DFT results

DFT-PBEsol run on SiCO4 (C2221), Al_{C} center, 1 in 4 finished: lattice constant a = 6.572 Å, lattice constant b = 6.513 Å, lattice constant c = 6.404 Å, mean distance from the doped site to its 4 nearest neighbours = 1.735 Å, change in volume per atom = 12.42 %
rev-vdW-DF2 run on C (Fmmm) finished: lattice constant a = 2.469 Å, lattice constant b = 4.273 Å, lattice constant c = 6.656 Å, density = 2.272 g/cm³, mean distance to the nearest neighbour = 1.425 Å, mean spacing of the layers = 3.328 Å; vs experiment: a = 2.456, b = 4.254, c = 6.696 Å (diffraction, on the paper's own axes); C (graphite, P63/mmc): density = 2.25 g/cm³ (fibre)
DFT (LDA) run on Ga2Al4PAs5 (P3m1), Ge_{As} center (site 5 of 5), 1 in 15 finished: lattice constant a = 3.938 Å, lattice constant c = 19.55 Å, mean distance from the doped site to its 4 nearest neighbours = 2.411 Å, change in volume per atom = 0.142 %
DFT-PBEsol run on Ti2RuAl3 (I-4m2), Ge_{Al} center (next to 6 Al and 6 Ti), 16.7% Ge finished: lattice constant a = 4.009 Å, lattice constant c = 22.76 Å, mean distance from the doped site to its 12 nearest neighbours = 2.863 Å, change in volume per atom = -0.393 %
DFT-PBE run on HgAlInS2Se2 (C2) finished: lattice constant a = 8.043 Å, lattice constant b = 11.30 Å, lattice constant c = 5.713 Å
DFT-r2SCAN run on In2GaAl2Sb5 (Cm), Hg_{In} center (site 1 of 2), 16.7% Hg finished: lattice constant a = 14.82 Å, lattice constant b = 4.438 Å, lattice constant c = 10.94 Å, mean distance from the doped site to its 4 nearest neighbours = 2.788 Å, change in volume per atom = -0.370 %
DFT-PBE run on NiS (P-3m1) finished: lattice constant a = 3.450 Å, lattice constant c = 5.191 Å
DFT-PBEsol run on Ge3Si3N8 (Pm), C substituting for N (site 4 of 8), 1 in 16 finished: lattice constant a = 7.817 Å, lattice constant b = 3.010 Å, lattice constant c = 7.880 Å, mean distance from the doped site to its 3 nearest neighbours = 1.861 Å, change in volume per atom = 1.112 %
DFT-PBEsol run on ZrCo2 (Fd-3m) finished: lattice constant a = 6.809 Å; vs experiment: a = 6.9 Å (C15)
DFT-PBE run on Ga7As4Sb3 (R3), N_{As} center (site 2 of 2), 1 in 8 finished: lattice constant a = 10.96 Å, lattice constant c = 10.15 Å, mean distance from the doped site to its 4 nearest neighbours = 2.073 Å, change in volume per atom = -4.839 %
rev-vdW-DF2 run on WSeTe (P63mc) finished: lattice constant a = 3.418 Å, lattice constant c = 13.57 Å, density = 9.448 g/cm³, mean distance to the nearest neighbour = 2.616 Å, mean spacing of the layers = 6.783 Å
DFT-PBE run on BaSrIn2O5 (Cc), La_{Ba} center, 1 in 4 finished: lattice constant a = 17.36 Å, lattice constant b = 6.168 Å, lattice constant c = 5.971 Å, mean distance from the doped site to its 8 nearest neighbours = 2.671 Å, change in volume per atom = -0.301 %
DFT-PBEsol run on BeCd2HgSe4 (Pmm2), As substituting for Se (next to 2 Be and 2 Cd), 1 in 16 finished: lattice constant a = 4.075 Å, lattice constant b = 8.203 Å, lattice constant c = 5.973 Å, mean distance from the doped site to its 4 nearest neighbours = 2.431 Å, change in volume per atom = -0.409 %
PBE+D3(BJ) run on HfMoSe4 (P-3m1) finished: lattice constant a = 3.455 Å, lattice constant c = 25.36 Å
DFT-PBE run on Ge2SiN4 (Cc) finished: lattice constant a = 6.807 Å, lattice constant b = 9.556 Å, lattice constant c = 5.853 Å
DFT (LDA) run on Co2NiSi6 (Immm) finished: lattice constant a = 3.748 Å, lattice constant b = 5.301 Å, lattice constant c = 11.23 Å, density = 5.137 g/cm³, mean distance to the nearest neighbour = 2.286 Å, shortest distance between two atoms = 2.280 Å
DFT (LDA) run on ordered W0.5Mo0.5N (P3m1), O_{N} center (site 4 of 4), 25% O finished: lattice constant a = 2.793 Å, lattice constant c = 11.71 Å, mean distance from the doped site to its 6 nearest neighbours = 2.273 Å, change in volume per atom = 1.611 %
r2SCAN+rVV10 run on SnGeSSe (Pm), Ga substituting for Ge (next to 3 S), 1 in 8 finished: lattice constant a = 4.583 Å, lattice constant b = 3.843 Å, lattice constant c = 10.96 Å, mean distance from the doped site to its 3 nearest neighbours = 2.467 Å, change in volume per atom = -0.517 %
DFT-PBEsol run on TaSiC2 (P63mc) finished: lattice constant a = 3.191 Å, lattice constant c = 11.04 Å
DFT-r2SCAN run on Li2GeO3 (Cmc21) finished: lattice constant a = 9.583 Å, lattice constant b = 5.449 Å, lattice constant c = 4.852 Å, density = 3.526 g/cm³, mean distance to the nearest neighbour = 1.802 Å, shortest distance between two atoms = 1.715 Å; vs experiment: a = 9.634, b = 5.481, c = 4.843 Å (diffraction, on the paper's own axes), density = 3.5 g/cm³ (single crystal, 293 K, ultrasonic velocity)
DFT-PBE run on YSc2N3 (C2/m), Si_{N} center (site 1 of 2), 1 in 15 finished: lattice constant a = 5.817 Å, lattice constant b = 9.976 Å, lattice constant c = 3.343 Å, mean distance from the doped site to its 6 nearest neighbours = 2.556 Å, change in volume per atom = 4.366 %
DFT-PBE run on ordered FeGa1.5Al1.5 (P2/m), Li_{Ga} center (site 2 of 3), 1 in 12 finished: lattice constant a = 6.290 Å, lattice constant b = 6.342 Å, lattice constant c = 6.385 Å, mean distance from the doped site to its 2 nearest neighbours = 2.571 Å, change in volume per atom = -0.383 %
DFT-PBEsol run on CuAl7 (C2/m), Si substituting for Al (site 3 of 4), under -3.6% of biaxial strain in the (001) plane ({111} on the underlying cubic axes), 3.57% Si finished: lattice constant a = 9.348 Å, lattice constant b = 5.420 Å, lattice constant c = 4.920 Å, mean distance from the doped site to its 12 nearest neighbours = 2.743 Å, change in volume per atom = -0.387 %
DFT-PBEsol run on Au (I4/mmm) finished: lattice constant a = 3.472 Å, lattice constant c = 2.894 Å, density = 18.75 g/cm³, mean distance to the nearest neighbour = 2.850 Å, shortest distance between two atoms = 2.850 Å; vs experiment: Au (ccp, Fm-3m): density = 19.32 g/cm³ (293 K)